Calculated properties

Calculations on SnSiGe2O8 [P2] with rigid-ion Morse (force field) yield a volume of 9.8 Å3/atom.

With non-SCC DFTB (tight binding), we obtain for moganite (silicon(IV) oxide) [C2/c] a volume of 12.5 Å3/atom. Experimentally, it has a volume of 12.67 Å³/atom (298 K, diffraction).

With PBEsol, we obtain for Cs2Mg2Br3I3 [Pm] a volume of 36.2 Å3/atom.

Calculations on rock-salt SnS [Fm-3m] with MACE-MPA-0 (machine-learned potential) yield a volume of 25.1 Å3/atom. In the lab, SnS (Fm-3m) shows a volume of 24.39 Å³/atom (diffraction).

Calculations on PtFeCo3Ni3 [C2/m] with PBEsol yield a volume of 11.2 Å3/atom.

With PBE+D3(BJ), we obtain for BiSbS3 [P2_1/m] a volume of 24.8 Å3/atom.

Calculations on Nb3CN2 [Amm2] with PET-OMat-S (machine-learned potential) yield a volume of 11.9 Å3/atom.

With MACE-MPA-0 (machine-learned potential), we obtain for CdCuGeO4 [Pmc2_1] a volume of 11.5 Å3/atom.

With PET-OMAD-S (machine-learned potential), we obtain for GeSiO4 [Cmmm] a volume of 8.6 Å3/atom.

Calculations on Ag2In2Se3S [C2] with SevenNet-0 (machine-learned potential) yield a volume of 28.1 Å3/atom.

With PBEsol, we obtain for YSc3Cu4 [Im-3m] a volume of 17.4 Å3/atom.

Calculations on MgZnO2 [P3m1] with MACE-MPA-0+D3(BJ) (machine-learned potential) yield a volume of 12.0 Å3/atom.

With PET-MAD-S 1.6 (machine-learned potential), we obtain for Cs4Hg2Te3S [Pm] a volume of 46.0 Å3/atom.

Calculations on SnSb2STe3 [Cm] with rVV10 yield a volume of 32.1 Å3/atom.

With PBE, we obtain for GeSiCSn [P3m1] a volume of 19.0 Å3/atom.

With SevenNet-0 (machine-learned potential), we obtain for MgZn3O4 [Cm] a volume of 12.4 Å3/atom.

Calculations on zincblende aluminum monophosphide [F-43m] with r2SCAN yield a volume of 20.6 Å3/atom.

Calculations on Sr2ZrTiO6 [P4/mmm] with rigid-ion Morse (force field) yield a volume of 13.2 Å3/atom.

Calculations on CdGeBr6 [R3] with r2SCAN+D3(BJ) yield a volume of 29.5 Å3/atom.

With SevenNet-0 (machine-learned potential), we obtain for BaSrHf2O6 [P4/mmm] a volume of 14.5 Å3/atom.

With PBE+D3(BJ), we obtain for black arsenic a volume of 21.6 Å3/atom. Measurements on As (Cmce) find a volume of 22.43 Å³/atom (diffraction).

With PBE+D3(BJ), we obtain for Pt3SeS5 [R3] a volume of 17.7 Å3/atom.

With r2SCAN, we obtain for indium monoiodide (InI) [Cmcm] a volume of 37.9 Å3/atom. In the lab, it shows a volume of 37.35 Å³/atom (diffraction).

With PBE, we obtain for Al4P3Sb [Pmm2] a volume of 22.9 Å3/atom.